Calculated properties

O2 S2 Sn1 Sr2 in C2/m; HSE06; calculated electronic band gap: 3.46 eV
Cu3 Na3 P2 S8 in P1; HSE06; calculated electronic band gap: 3.18 eV
C10H6O2 in P-1; r²SCAN+rVV10+SOC (remark: doubtful); average electron effective mass: 2.16 m0
C3 Ge1 Si7 Sn1 in Cm, under biaxial strain of -3% in the (001) plane; MGGAC; density of electronic states g(E) within roughly 0.4 eV on either side of the Fermi level: 0.139 states/eV per atom
Au3 Ca2 In2 Pd1 in P3m1, P = 2 GPa; HSE06; calculated electronic band gap: 0.00 eV
As1 La4 Te3 in R$\bar{3}$m; r2SCAN; V/N: 33.0 A^3/atom
Co1 Pt7 in Fm$\bar{3}$m; HISS (remark: doubtful); bulk elastic modulus: 263 GPa
Ba6 O8 Sn1 in Fm$\bar{3}$m; HSE06; V/N: 20.7 A^3/atom
cesium trichlorovanadate(II) (CsVCl$_{3}$) in P6$_{3}$/mmc, (0001) plane strained biaxially by +1.5%, remaining dimensions unchanged; N12 (remark: doubtful: the run may have ended in a false, metastable or unconverged electronic or spin state); net magnetization: 0.45 μ_B/atom
Mn3C in Pnma; LDA; density of electronic states g(E) within roughly 0.4 eV on either side of the Fermi level: 1.112 states/eV per atom
Cd2 Ti5 Zn1 in I4/mmm; PBEsol; V/N: 16.7 A^3/atom
MoCl6 in P-31m; evGW0@r²SCAN; calculated smallest direct gap: 3.060 eV
Al1 As2 In2 Sb1 in P$\bar{3}$m1, under biaxial strain of -1.5% in the (0001) plane; PBEsol; density of electronic states g(E) within roughly 0.2 eV on either side of the Fermi level: 0.454 states/eV per atom; energy relative to the unstrained structure: 2.905 meV per atom; ⟨σ$_{∥}$⟩ (tension positive): -1.296 GPa
B1 Mg2 Pt4 in Cmmm, under biaxial strain of -2% in the (001) plane; r2SCAN; longest Pt–neighbour distance in the first coordination sphere: 2.135 angstrom; relative change in the (001) interplanar spacing: 1.440 %
Cr1 Ta8 in I4/mmm; BEEF-vdW; V/N: 17.7 A^3/atom
Rh3Ni3Ag2Al8 in P4/mmm; r2SCAN; bulk elastic modulus: 166 GPa
Al2 C5 Cr1 Mo2 in R3m; r2SCAN; formation energy: 0.15 eV atom⁻¹
Ge1 Si1 Te2 Y4 in Cmmm; PBEsol; density of electronic states g(E) within roughly 0.2 eV on either side of the Fermi level: 0.252 states/eV per atom
Co1 Mo1 Zr4 in I422; PET-OMat-S (machine-learned potential); formation energy: -0.05 eV atom⁻¹
Pd3 Ti1 in I4/mmm; PBEsol; V/N: 14.5 A^3/atom [experimental value: Pd3 Ti1 (Pm-3m): volume 13.94 Å³/atom (diffraction)]
Al7 Cu4 Ni2 Sn1 in Pm; r2SCAN; V/N: 14.2 A^3/atom
Re1 S10 Ta4 in Cm; r²SCAN+rVV10; V/N: 19.0 A^3/atom
F4 O2 Rb2 Te1 in I4/m; LDA; calculated electronic band gap: 3.32 eV
Cu7 Fe1 in Fm$\bar{3}$m; r²SCAN+rVV10 (remark: not the ground state); formation energy: 0.12 eV atom⁻¹
Al1 O2 P1 Se2 in P1; PBEsol; V/N: 20.9 A^3/atom
In1 Sc1 Se1 Te2 in R3m; rev-vdW-DF2 (remark: doubtful: the gap is so narrow that the bands may be crossed or inverted); calculated electronic band gap: 0.10 eV
Ru9Al in P-6m2, -0.5% biaxial strain in the (11-20) plane; PBEsol; calculated electronic band gap: 0.00 eV
C$_{14}$H$_{4}$Te$_{12}$ in P$\bar{1}$, P = 4.5 GPa; r²SCAN+D3(BJ); lattice constant a: 6.416 angstrom; b: 6.597 angstrom; unit cell dimension c: 13.49 angstrom; crystal density: 5.419 g/cm^3; avg. NN distance r$_{NN}$: 1.570 angstrom; shortest H–neighbor distance in the first coordination shell: 1.084 angstrom
Bi2 S1 Sr4 in I4/mmm; HSE06; formation energy: -1.35 eV atom⁻¹
Cr1 N4 V2 W1 in P$\bar{6}$m2; LDA; V/N: 8.6 A^3/atom
C$_{34}$H$_{54}$S$_{2}$ in P$\bar{1}$; r²SCAN+D3(BJ) (remark: doubtful: the cell isn't fully relaxed); formation energy: -0.17 eV atom⁻¹
Hf3NbSe7Te in P3m1; r²SCAN+rVV10; formation energy: -1.34 eV atom⁻¹